DFT results

Formula & Space group & Method & Single-crystal elastic constant C33 [GPa] & Single-crystal elastic constant C44 [GPa] & Single-crystal elastic constant C66 [GPa] & experimental value \\
\hline
C15 HfV$_{2}$ & - & vdW-DF-cx & 163 & 2.6 & 2.6 & C44 = 17 GPa (200 K, sound velocity) \\
B1 AgCl & - & vdW-DF3-opt2 & 74.4 & 4.7 & 4.7 & C44 = 6.25 GPa (single crystal, 293 K, ultrasonic) \\
infinite-layer LaNiO$_{2}$ & - & HSE06+D3 & 281 & 49.5 & 96.6 & - \\
calcite CaCO3 & R-3c & optB86b-vdW & 86.8 & 35.1 & 46.9 & C33 = 85.57 GPa (calcite, single crystal, 300 K), C44 = 34.2 GPa (calcite, single crystal, 298 K), C66 = 43.3 GPa (calcite, single crystal) \\
sapphire (Al$_{2}$O$_{3}$) & - & r2SCAN & 504 & 150 & 168 & C33 = 498 GPa (trigonal, single crystal, 298 K, adiabatic), C44 = 147.4 GPa (sapphire, single crystal, 298 K, resonance), C66 = 168 GPa (sapphire, single crystal) \\
bcc Cr & - & OFR2 & 414 & 108 & 108 & C44 = 101 GPa (cubic, single crystal, 298 K, adiabatic) \\
NaOsO$_{3}$ & Pnma, no. 62 & HSE06 & 286 & 79.1 & 82.9 & - \\
TbB$_{4}$ & P4/mbm, no. 127 & PBEsol & 452 & 118 & 134 & - \\
cubic EuF$_{2}$ & - & PBE+D3 & 114 & 27.4 & 27.4 & C44 = 29.91 GPa (single crystal) \\
Be4B & P4/nmm & r2SCAN & 326 & 182 & 117 & - \\
alpha-SnSe & - & BEEF-vdW & 25.8 & 24.7 & 8.9 & - \\
ErVO$_{4}$ & I4$_{1}$/amd, no. 141 & LDA & 358 & 49.5 & 19.4 & C33 = 313 GPa (Brillouin scattering), C44 = 50.1 GPa (Brillouin scattering), C66 = 17.7 GPa (Brillouin scattering) \\
spinel-type K$_{2}$Hg(CN)$_{4}$ & - & vdW-DF2 & 21.5 & 1.6 & 1.6 & - \\
rocksalt HfC & Fm-3m, no. 225 & rVV10 & 495 & 166 & 166 & C44 = 180 GPa (B1 NaCl, 298 K) \\
zincblende BP & F-43m, no. 216 & rVV10 & 337 & 184 & 184 & C44 = 160 GPa (293 K) \\
CuAu-type NbIr & - & vdW-DF2 & 364 & 105 & 38.9 & - \\